With PBE+D3, we obtain for orthorhombic CuGeO3 a static permittivity of 9.
Calculations on monoclinic NiWO4 with r2SCAN+U yield an energy of formation of -1.9 eV per atom. Experimentally, NiWO4 (P2/c) has a formation enthalpy of -270.9 kcal/mol (298 K).
Calculations on C15 CaAl2 in Fd-3m with r2SCAN meta-GGA yield a lattice constant a of 7.977 Å. Experiment gives CaAl2 (Fd-3m) a = 8.02 Å (C15 Laves).
With r2SCAN+rVV10, we obtain for rutile MgF2 a bulk modulus of 108 GPa. In the lab, it shows a bulk modulus of 101.9 GPa (adiabatic).
With vdW-DF2, we obtain for full-Heusler Co2FeGa a spin moment of Co of 1.24 μB and a spin moment of Fe of 2.77 μB.
With r2SCAN meta-GGA, we obtain for Heusler Rh2MnGe a cohesive energy of 5.08 eV per atom.
With rVV10, we obtain for AuBe5-type ZrNi5 in F-43m a spin moment of Zr of 0.02 μB and a spin moment of Ni of 0.28 μB.
Calculations on pyrope (Mg3Al2Si3O12) with vdW-DF-cx (remark: without LO-TO splitting) yield a top optical phonon of 1036 cm⁻¹.
Calculations on Ba3Bi2TeO9 in P-3c1 (on the r2SCAN structure) with LAK yield a calculated least direct gap of 2.95 eV.
Calculations on K2Hg(CN)4 in Fd-3m with r2SCAN0 yield an energy of formation of 0.0 eV per atom. Experiment gives it a formation enthalpy of -32.2 kJ/mol, or -0.0303 eV/atom.
Calculations on α-MnSO4 with r2SCAN+D3 (remark: D3 may have made this false) yield a volume of 12 Å³ per atom. Experimentally, MnSO4 (Cmcm) has a volume of 12.09 Å³/atom (diffraction).
With BEEF-vdW, we obtain for C15 TaCo2 in Fd-3m a net moment of 0.3 μB per atom.
With r2SCAN+U, we obtain for perovskite RbCoF3 (remark: the highest of several; with HSE06's ε∞) a LO phonon at Γ of 477 cm⁻¹.
With SCAN, we obtain for MnGeP2 chalcopyrite a volume of 20 Å³ per atom.
With PBEsol with its own U and V, we obtain for spinel ZnCr2Se4 (at the r2SCAN geometry) a spin moment of Cr of 3.28 μB. In the lab, ZnCr2Se4 (Fd-3m) shows an ordered moment of 3 μB (for Cr, 4.2 K).
With HSE06 hybrid DFT, we obtain for α-SnO in P4/nmm a volume of 18 Å³ per atom. Experiment gives it a volume of 17.46 Å³/atom (diffraction).